- TaMo [Cmmm], (010) surface, 9.3 Å film: DFT-PBE average nearest-neighbor distance ⟨dNN⟩ 2.740 angstrom, distance between the top and bottom atomic planes of the slab 6.996 angstrom, smallest interatomic separation 2.713 angstrom
- (0001) Ag surface [R-3m, #166], 7.0 Å thick layer: DFT-PBEsol (remark: doubtful) electronic density of states near the Fermi level (within about 0.2 eV) 0.308 states/eV per atom
- Cu3 Ni1 [Pm-3m, #221]: LAK electronic density of states near the Fermi level (within about 0.4 eV) 0.549 states/eV per atom
- C3 Si5 [P-43m, #215]: r2SCAN+rVV10 calculated bandgap energy 0.00 eV
- In1 O6 Y3 [Pc, #7]: DFT-PBEsol cell volume per atom 13.4 Å^3/atom
- (10-10) Al2 Cu1 Ir1 surface [P6_3mc, #186], 10.8 Å thick layer: revPBE electronic density of states near the Fermi level (within about 0.2 eV) 0.337 states/eV per atom
- (110) sphalerite ZnTe surface, 13.1 Å thick layer: DFT-PBE electron affinity χ 3.62 eV; vs experiment: ZnTe (F-43m): electron affinity 3.53 eV
- (11-20) In1 O3 Sc1 surface [P3m1, #156], 8.4 Å thick layer: DFT-HSE06 electron affinity χ 3.29 eV
- zinc blende CdTe [F-43m, #216]: DFT (LDA) (remark: doubtful) static k value 12.7; vs experiment: static permittivity 10.6 (300 K)
- (101) L10 PdZn surface, 17.7 Å thick layer: DFT-r2SCAN (remark: doubtful) electronic density of states near the Fermi level (within about 0.2 eV) 0.262 states/eV per atom
- Br1 Cl1 N2 Zr2 [R3m, #160], nanosheet, thickness 1 layer: DFT (LDA) (remark: doubtful) electron affinity χ 5.12 eV
- (100) Mo1 Nb1 surface [Cmmm, #65], 12.8 Å thick layer: DFT-PBEsol E_vac − EF 3.82 eV
- (110) Al2 Cu1 Rh1 surface [P4/mmm, #123], 6.3 Å thick layer: DFT-PBE calculated bandgap energy 0.00 eV
- (001) Cu3 Zn2 surface [Immm, #71], 20.0 Å thick layer: DFT-PBE electronic density of states near the Fermi level (within about 0.2 eV) 0.284 states/eV per atom
- M'-YTaO4 [P2/c, #13], neutral interstitial H atom (H_i), periodic cell with 24 atoms: DFT-r2SCAN net spin magnetisation per cell 1 Bohr magnetons, maximum local spin moment 0.483 Bohr magnetons
- Hf1 Nb1 Te6 Zr1, I substitutional on Te (I_Te) (next to 1 Hf and 2 Zr) in a sheet, 1 out of 18: DFT-PBEsol (remark: doubtful) electronic density of states near the Fermi level (within about 0.4 eV) 0.508 states/eV per atom
- (001) B1 KCl surface, 6.2 Å thick layer: DFT-PBE calculated direct gap Eg,dir 4.891 eV; vs experiment: bulk KCl (Fm-3m): band gap 8.7 eV
- (001) Ca1 Si1 Sr1 surface [Pnma, #62], 18.0 Å thick layer: DFT-PBE calculated bandgap energy 0.56 eV
- Ca2 I1 N1 [R-3m, #166], neutral vacant Ca site (Va_Ca), periodic cell with 28 atoms: DFT-PBEsol (remark: doubtful) maximum local spin moment 0.182 Bohr magnetons
- Al1 Ga2 In1 P4 [P-4m2, #115], neutral antisite Ga on the In sublattice (Ga_In), periodic cell with 32 atoms: HSE06@PBE calculated largest energy gap near the Fermi level 2.203 eV, calculated E_LUMO − E_HOMO 2.203 eV
- antifluorite Be2B, neutral vacant B site (Va_B), 48-atom supercell, Be-rich conditions: MS2 (remark: doubtful: it includes the strain energy of another functional's geometry) defect formation energy 0.43 eV
- (11-20) Al2 As3 Ga1 surface [P3m1, #156], 4.0 Å thick layer: DFT-PBEsol valence band maximum below the vacuum level 5.51 eV
- (010) In1 N5 Sc3 Y1 surface [Imm2, #44], 9.2 Å thick layer: DFT-r2SCAN (remark: doubtful: it includes the strain energy of another functional's geometry) surface energy σ 1.12 J/m2
- Cu1 Ir1 [P-6m2, #187]: DFT-PBE (remark: doubtful: it includes the strain energy of another functional's geometry) formation energy per atom 0.15 eV/atom
- C4 Ge1 Si9 [Cm, #8], neutral antisite C on the Si sublattice (C_Si) (site 9 of 9), 42-atom supercell, elemental reference states: DFT-r2SCAN defect formation energy 0.80 eV
- (11-20) CuPt-type InAlP2 surface, 6.0 Å thick layer: MACE-MPA-0+D3(BJ) (machine-learned potential) surface energy σ 0.91 J/m2
- Al1 N2 Sc1 [P4/mmm, #123], neutral vacant N site (Va_N) (next to 2 Al and 4 Sc), 32-atom supercell, elemental reference states: DFT-PBEsol defect formation energy 3.69 eV
- In4 S1 Se1 Te2 [P3m1, #156]: PBE+D3(BJ) cell parameter a 4.161 angstrom, c lattice constant 16.77 angstrom
- Fe1 Sb1 Se3 [R3, #146], neutral native Sb interstitial (Sb_i), periodic cell with 30 atoms: DFT-PBEsol (remark: doubtful) net spin magnetisation per cell 0.042 Bohr magnetons, maximum local spin moment 2.851 Bohr magnetons
- C2 Si1 W1 [P6_3mc, #186], N substitutional on C (N_C) (4-fold site), 1 out of 16: DFT-r2SCAN electronic density of states near the Fermi level (within about 0.4 eV) 0.383 states/eV per atom
- Mo2 S1 Se2 Te1 [P2_1/m, #11], nanosheet, thickness 1 layer: HSE06@PBE (remark: doubtful) valence band maximum below the vacuum level 5.23 eV
- MgCdZnO3 [P3m1], Fe substituting for Zn, 1 in 4: DFT-PBE substitution energy E_sub 1.10 eV